zirconium gallium carbide (Zr2GaC) [R3m] | WC | average volume per atom: 16.6 Å³/atom
MnRh2Al3 intermetallic [P4/mmm] | r²SCAN | average volume per atom: 13.4 Å³/atom
Ti5Ni3 intermetallic [P4/mmm] | HSE06 | average volume per atom: 14.2 Å³/atom
Fe2La2RuSi6Y [C2/m] | r²SCAN | average volume per atom: 18.0 Å³/atom
beta-Be3N2, biaxially strained by +2.4% in the (0001) plane | HSE06 | average volume per atom: 7.0 Å³/atom; vs observed: unstrained Be3N2 (Ia-3): volume = 6.75 Å³/atom (diffraction)
InNTi2 MAX phase | r²SCAN | average volume per atom: 14.3 Å³/atom
calcium bismuth hafnium oxide (CaBi2HfO6) [R3] | GGA-PBEsol | average volume per atom: 14.7 Å³/atom
Tl2PdClBr3 [Amm2] | r2SCAN+SOC | average volume per atom: 33.6 Å³/atom
Pt6CdAg3 intermetallic [Pm], biaxially strained by +2.25% in the (010) plane | HSE06 | average volume per atom: 16.5 Å³/atom
francium cesium platinum hydride (Fr3CsPt2H4) [Amm2] | r2SCAN+SOC | average volume per atom: 27.3 Å³/atom
Pt5Au intermetallic [Cmmm] | HISS+SOC | average volume per atom: 15.4 Å³/atom
beryllium zinc sulfide (BeZnS2) [P-4m2] | r²SCAN | average volume per atom: 16.9 Å³/atom
gallium sulfide (GaS) [Pnnm] | PET-OMAD-S (machine-learned potential) | average volume per atom: 20.9 Å³/atom; vs observed: GaS (P63/mmc): volume = 21.57 Å³/atom (diffraction)
SiSn [C2/c] | MS-PBEl | average volume per atom: 27.0 Å³/atom
HgGa2SeTe3 [P1] | optPBE-vdW | average volume per atom: 32.3 Å³/atom
MoRu7 intermetallic [Fmm2] | TM | average volume per atom: 13.7 Å³/atom
Ag2CdS2Se2Ti [Fmm2] | r²SCAN | average volume per atom: 24.9 Å³/atom
SrThCl6 [R-3] | SevenNet-0 (machine-learned potential) (remark: doubtful: it relaxed to a cell whose proportions differ from the given one's by over 8%) | average volume per atom: 37.1 Å³/atom
PtPbSe [Pca21] | PET-MAD-S 1.6 (machine-learned potential) | average volume per atom: 22.3 Å³/atom
Ga2AlBSb4 [P3m1], -2% biaxial strain in the (0001) plane | r2SCAN+SOC | average volume per atom: 25.4 Å³/atom
cadmium sulfide (CdS) [P63mc] | Stillinger-Weber (force field) | average volume per atom: 24.8 Å³/atom; vs observed: CdS (F-43m): volume = 24.81 Å³/atom (diffraction)
magnesium cadmium selenide (MgCd3Se4) [Pmm2] | PET-MAD-S 1.6+D3(BJ) (machine-learned potential) | average volume per atom: 27.7 Å³/atom
osmium aluminum silicide (Os6AlSi) [P4/mmm] | r2SCAN+rVV10 | average volume per atom: 13.8 Å³/atom
CHf3N3Ti [P4mm] | GGA-PBEsol | average volume per atom: 11.2 Å³/atom
TiCu2Al intermetallic [Fm-3m], uniaxially strained by +3% along [110] | AM05 | average volume per atom: 13.4 Å³/atom; vs observed: unstrained TiCu2Al (Fm-3m): volume = 13.66 Å³/atom (diffraction)
beryllium zinc cadmium telluride (BeZn2CdTe4) [P-42m] | r²SCAN | average volume per atom: 28.6 Å³/atom
IrRu3 [Imm2] | SevenNet-0 (machine-learned potential) | average volume per atom: 14.1 Å³/atom
layered perovskite Nb2O7Sr2 [Cmc21] | HSE06 | average volume per atom: 13.9 Å³/atom; vs observed: volume = 13.58 Å³/atom (diffraction)
As3Ga3InN [Pm], uniaxially strained by +1.2% along [001] | PET-MAD-S 1.6 (machine-learned potential) | average volume per atom: 20.9 Å³/atom
tantalum ruthenium arsenide (TaRuAs) [F-43m] | LAK | average volume per atom: 18.0 Å³/atom
IrPtSi [F-43m] | LDA | average volume per atom: 14.5 Å³/atom
MgSSeZn [P63mc] | GGA-PBEsol | average volume per atom: 22.5 Å³/atom